HSE predicts that the AlZn2MgCa (100) surface (No. 119) (10.5 Å film) has a workfunction of 3.5 eV.
GGA-PBEsol gives the Ga4Sr3 (100) surface (No. 71) (8.6 Å film) a workfunction of 3.0 eV.
DFT-LDA predicts that Ga5SbAs2Se3 (No. 25) (remark: doubtful: it includes the strain energy of another functional's geometry) has an energy of mixing ΔE_mix (reference states: Ga5As3Se3 and Ga5Sb3Se3, both in space group Pmm2) of 6.919 meV atom⁻¹.
r²SCAN gives Ga substituting for Al (Ga_Al) (next to 8 Al and 4 Nb) in Al5NbTi2 (No. 139) (1 in 25) an electronic DOS in a window of about ±0.4 eV centered on the Fermi energy of 0.546 states/eV per atom.
GGA-PBEsol gives a neutral In self-interstitial (In_i) in Al2GaInP4 (No. 82) (32-atom cell, from the pure elements) a defect formation enthalpy ΔHf of 4.4 eV.
HSE predicts that Co3InN (No. 221) has a calculated band gap Eg of 0.0 eV.
r²SCAN predicts that Pb2CN2BrCl (No. 8) has a bulk modulus of 34 GPa.
r²SCAN gives the neutral Pt vacancy (V_Pt) (next to 8 Pt and 4 Zn) in ZnPt6Sb (No. 123) (32-atom cell) a mean outward NN displacement Δr around the defect of -0.065 angstrom and a largest displacement magnitude among host-lattice atoms of 0.104 angstrom.
DFT-LDA predicts that MoNbSi (No. 189) has an electronic DOS in a window of about ±0.2 eV centered on the Fermi energy of 0.412 states/eV per atom.
rVV10 gives As substituting for Si (As_Si) (next to 2 C) in Si4C (No. 141) (1 in 40) an electronic DOS in a window of about ±0.4 eV centered on the Fermi energy of 0.138 states/eV per atom.
r2SCAN+D3(BJ) predicts that the (010) surface of Mg2SiO4 (Fddd) (7.0 Å film) has a valence band maximum below the vacuum level of 7.5 eV.
r²SCAN predicts that the neutral Zn vacancy (V_Zn) in Zn2AuTi (No. 225) (32-atom cell) has an electronic DOS in a window of about ±0.4 eV centered on the Fermi energy of 0.691 states/eV per atom.
r²SCAN predicts that Hf substituting for Ti (Hf_Ti) (site 5 of 5) in VTi7Si8 (No. 47) (7.14% Hf) has a lattice constant a of 4.180 angstrom, a lattice parameter b of 7.246 angstrom, a c lattice constant of 7.590 angstrom, an average distance from the dopant site to its 12 nearest neighbors of 2.815 angstrom and a lattice volume change on a per-atom basis of 1.493 %.
rVV10 gives a freestanding sheet of Mo3W2S10 (No. 8) (1 layer) a conduction band minimum below the vacuum level of 4.3 eV.
SevenNet-0 (machine-learned potential) gives a neutral Pt-on-Mo antisite in MoPt2Ag (P4/mmm) (32-atom cell, from the pure elements) a defect formation enthalpy ΔHf of 0.5 eV.
HSE gives Zr substituting for Ta (Zr_Ta) in KGeTaS5 (No. 2) (1 in 6) (remark: doubtful: it includes the strain energy of another functional's geometry) a substitution energy of -0.1 eV.
PET-OMAD-S (machine-learned potential) gives W2GeSi3 (No. 11) a bulk modulus of 208 GPa.
BEEF-vdW predicts that the CaSr4Ba (110) surface (No. 123) (13.3 Å film) has an electronic DOS in a window of about ±0.2 eV centered on the Fermi energy of 1.434 states/eV per atom.
GGA-PBEsol predicts that Sn substituting for Fe (Sn_Fe) in full-Heusler AlFeCo2 (1 in 8) has a substitution energy of 0.8 eV.
HSE gives the Heusler SnPd2Sc (110) surface (No. 225) (9.2 Å film) (remark: doubtful: it includes the strain energy of another functional's geometry) a specific surface energy of 1.3 J m⁻².
r2SCAN+rVV10 predicts that Ge substituting for Bi (Ge_Bi) in Bi2ZnO4 (No. 12) (1 in 8) (remark: doubtful: it includes the strain energy of another functional's geometry) has a substitution energy of 0.5 eV.
GGA-PBEsol predicts that Na substituting for Si (Na_Si) in rutile-type SiO2 (12.5% Na) (remark: doubtful: the moment doesn't fit the electron count, so bands are partly filled on this k-mesh) has a calculated largest gap near EF of 4.935 eV and a calculated highest occupied to lowest unoccupied eigenvalue gap of 0.000 eV. When undoped SiO2 (P42/mnm) is measured, the optical gap is 8.75 eV (single crystal, 290 K, optical absorption threshold).
optB88-vdW gives P substituting for B (P_B) in Co2B (No. 140) (25% P) an electronic DOS in a window of about ±0.4 eV centered on the Fermi energy of 1.089 states/eV per atom, a DOS spin polarization near EF of -45.94 %, a total spin magnetic moment of the cell of 6.367 μB and a maximum local spin moment of 0.824 μB.
HSE gives the ZnCoY2 (110) surface (No. 225) (7.2 Å film) a workfunction of 3.3 eV.